compound & space group & case & method & remark & ΔE$_{f}$ [eV per atom] & expt. \\
\hline
Cu$_{2}$Si$_{3}$ & No. 164 & - & AM05 & - & 0.2 & - \\
SrCo$_{2}$Ga$_{5}$ & No. 71 & - & DFT-LDA & doubtful: it includes the strain energy of another functional's geometry & -0.4 & - \\
PbZnS$_{2}$ & No. 122 & - & HSE & - & -0.6 & - \\
FrRbK$_{2}$Cl$_{4}$ & No. 10 & - & SCAN+rVV10 & - & -2.2 & - \\
calcium tellurate & No. 88 & - & GGA-PBEsol & doubtful & -1.8 & - \\
MgLi$_{2}$SiS$_{4}$ & No. 121 & - & DFT-LDA & - & -1.4 & - \\
TiNi$_{3}$ & No. 59 & - & BEEF-vdW & - & -0.4 & TiNi3 (P63/mmc): formation enthalpy -168.8 kJ/mol (298 K, direct synthesis calorimetry) \\
W3Ir & Pm-3n & - & HSE & doubtful: it includes the strain energy of another functional's geometry & 0.0 & - \\
VCrC & No. 162 & - & HSE & - & 0.0 & - \\
In$_{2}$AlPAs$_{2}$ & No. 156 & - & SCAN & - & -0.4 & - \\
In$_{4}$GaSb$_{5}$ & No. 82 & - & r²SCAN & - & -0.2 & - \\
HfZr5S6 & P-62m & - & SevenNet-0 (machine-learned potential) & - & -1.1 & - \\
Co$_{3}$Pt$_{2}$Ni & No. 156 & - & DFT-LDA & doubtful: it includes the strain energy of another functional's geometry & 0.1 & - \\
Sr$_{2}$ScAuS$_{6}$ & No. 225 & - & DFT-LDA & doubtful: it includes the strain energy of another functional's geometry & -1.1 & - \\
RePt$_{2}$SSe$_{5}$ & No. 156 & - & BEEF-vdW & doubtful: it relaxed to a cell whose proportions differ from the given one's by over 8% & -0.2 & - \\
SrCoZnGa$_{2}$ & No. 123 & - & DFT-LDA & - & -0.3 & - \\
Sc$_{9}$Al$_{3}$N$_{2}$ & No. 164 & - & HSE & doubtful: it includes the strain energy of another functional's geometry & -0.9 & - \\
V$_{2}$Cu & No. 164 & - & DFT-LDA & doubtful: it includes the strain energy of another functional's geometry & 0.2 & - \\
Sc$_{2}$AsSb & No. 194 & - & RPA@r²SCAN & - & -1.3 & - \\
C16H16N2S4 & P-1 & - & rVV10 & - & -0.1 & - \\
BaPt$_{2}$B$_{2}$ & No. 139 & - & DFT-LDA & - & -0.4 & - \\
AgGaSO & No. 7 & P1 ordering, 50% unlike pairs & SevenNet-0 (machine-learned potential) & - & -0.8 & - \\
Ti$_{3}$Nb$_{2}$Ru$_{3}$ & No. 65 & - & GGA-PBEsol & - & -0.4 & - \\
Hf$_{4}$PbC$_{2}$Se & No. 187 & - & r²SCAN+SOC & doubtful: it includes the strain energy of another functional's geometry & -1.0 & - \\